Simulation summary

LAK predicts that Ca3PCl3 (Pm-3m) has a formation energy of -2.35 eV per atom. HISS predicts that monoclinic Cd2Rb2OSe2(010) surface (C2/m, #12) (slab thickness = 10.6 Å) has a calculated smallest direct gap of 2.822 eV. sX-LDA predicts that monoclinic Bi2Sb2STe5 (P2/m, #10) has a calculated band gap of 0.28 eV. vdW-DF3-opt1 predicts that B substituting for C (next to 3 Hf and 3 Zr) in Hf2Zr2C3 (P-1) (1 in 12) has a density of states within about 0.4 eV of the Fermi level of 0.351 states/eV per atom. DFT-PBEsol predicts that tetragonal InTiY2N (P4/mmm, #123) has an elastic constant C13 of 72.96 GPa, an elastic constant C33 of 231.4 GPa, an elastic constant C44 of 75.95 GPa, a largest spin moment on one atom of 0.555 μB and a Poisson's ratio (Hill average) of 0.233. DFT-PBEsol gives Chevrel phase CeMo6Se8 (R-3) a calculated gap between filled and empty levels of 0.192 eV. DFT-r2SCAN gives monoclinic Co2Ge3(010) surface (C2/c, #15) (slab thickness = 4.9 Å) a work function of 4.74 eV. WC gives a substitutional Sn impurity at the Al site in trigonal AlCo2Si2 (P-3m1, #164) (1 out of 9) a density of states within about 0.4 eV of the Fermi level of 0.322 states/eV per atom. DFT-HSE06 predicts that tetragonal Pt2LuSi2 (P4/nmm, #129) has a density of states within about 0.4 eV of the Fermi level of 0.380 states/eV per atom. revPBE0 gives a neutral F monovacancy in tetragonal VOF (P4_12_12, #92) (periodic cell with 24 atoms) a calculated widest gap near the Fermi level of 2.184 eV, a calculated gap between filled and empty levels of 2.184 eV, a net spin moment of the cell of 17 μB and a largest spin moment on one atom of 1.760 μB. BEEF-vdW predicts that a thin (100)-oriented layer of SnNiSc (approximately 10 Å thick, with In on the outermost Sn sites) has a work function of 4.33 eV. rVV10 gives Pb substituting for Zr in Hf2ZrNbN4 (R-3m) (1 in 4) a density of states within about 0.4 eV of the Fermi level of 0.343 states/eV per atom. SG4 predicts that the (110) surface of W5Ag2 (C2/m) (8.7 Å film) has a work function of 4.50 eV. DFT-r2SCAN predicts that a neutral Ta monovacancy in hexagonal Ta2Zr3Ge3 (P6_3/mcm, #193) (periodic cell with 32 atoms) has a density of states within about 0.4 eV of the Fermi level of 0.509 states/eV per atom. DFT-r2SCAN gives cubic OsYRa2O6 (Fm-3m, #225) (remark: not the ground state) a largest spin moment on one atom of 1.611 μB. DFT-PBEsol predicts that tetragonal NiIr2(101) surface (I4/mmm, #139) (slab thickness = 10.4 Å) has a density of states within about 0.2 eV of the Fermi level of 1.386 states/eV per atom. DFT-PBEsol gives a substitutional Ru impurity at the Fe site (site 1 of 6) in tetragonal NiPdPt2Fe6 (P4mm, #99) (with 4.17% ruthenium) a density of states within about 0.4 eV of the Fermi level of 0.968 states/eV per atom, a spin polarisation near the Fermi level of -34.63 %, a net spin moment of the cell of 68.41 μB and a largest spin moment on one atom of 2.983 μB. DFT-PBEsol gives orthorhombic Nb3N(001) surface (Pnma, #62) (slab thickness = 8.1 Å) a surface energy of 2.81 J/m². SevenNet-l3i5 (machine-learned potential) gives a neutral native O interstitial in trigonal TiCsO6I (P312, #149) (supercell size: 27 atoms, reference: pure elements) a formation energy of 1.15 eV. WC gives trigonal Zr2HfC3(10-10) surface (P-3m1, #164) (slab thickness = 11.4 Å) a density of states within about 0.2 eV of the Fermi level of 0.424 states/eV per atom. DFT-PBEsol gives orthorhombic NiHfGe(100) surface (Pnma, #62) (slab thickness = 12.9 Å) a calculated band gap of 0.00 eV. DFT-HSE06 gives orthorhombic Ta2Si (Pnma, #62) a density of states within about 0.4 eV of the Fermi level of 0.280 states/eV per atom. PET-MAD-S 1.6 (machine-learned potential) predicts that cubic GaZnPdRu(110) surface (F-43m, #216) (slab thickness = 6.4 Å) has a surface energy of 1.78 J/m². SOGGA gives orthorhombic Zn3PtCa(110) surface (Cmcm, #63) (slab thickness = 10.3 Å) a density of states within about 0.2 eV of the Fermi level of 0.407 states/eV per atom. DFT-r2SCAN predicts that tetragonal AlIn4Mg3Ba2 (P-4m2, #115) has a lattice constant a of 4.801 Å and a lattice constant c of 12.45 Å. DFT-HSE06 predicts that a substitutional Ge impurity at the Ga site (next to 2 As and 2 P) in orthorhombic Al4Ga2P3As3 (Pmm2, #25) (1 out of 4) has a calculated widest gap near the Fermi level of 1.434 eV and a calculated gap between filled and empty levels of 0.000 eV. DFT-r2SCAN gives Zr substituting for V in VPd3 (Pm-3m) (1 in 8) (remark: not the ground state; doubtful) a substitution energy of -2.69 eV. DFT-HSE06 predicts that a substitutional Sb impurity at the vanadium site in monoclinic VSrO3 (P2_1/m, #11) (1 out of 6) has a substitution energy of 5.85 eV. vdW-DF-C09 gives a neutral Se monovacancy in monoclinic TeSe2 (C2, #5) (tellurium-rich, 24 atoms/cell) (remark: doubtful: it includes the strain energy of another functional's geometry) a formation energy of 1.24 eV. DFT (LDA) gives La2Co4SiGeN2 (Amm2) (remark: doubtful: it includes the strain energy of another functional's geometry) an energy of mixing from LaCo2GeN and LaCo2SiN in the Cmcm structure of -0.135 meV/atom. DFT-PBEsol predicts that La8AgGa2 (C2/m) has a density of states within about 0.4 eV of the Fermi level of 1.159 states/eV per atom, a shear modulus (Hill average) of 10.42 GPa, a Young's modulus (Hill average) of 28.71 GPa, a Poisson's ratio (Hill average) of 0.377, a longitudinal speed of sound in a polycrystal of 2.755 km/s and a transverse speed of sound in a polycrystal of 1.222 km/s. DFT-HSE06 predicts that B1 BaTe has a bulk modulus of 30 GPa. As measured, it has a bulk modulus of 29.4 GPa.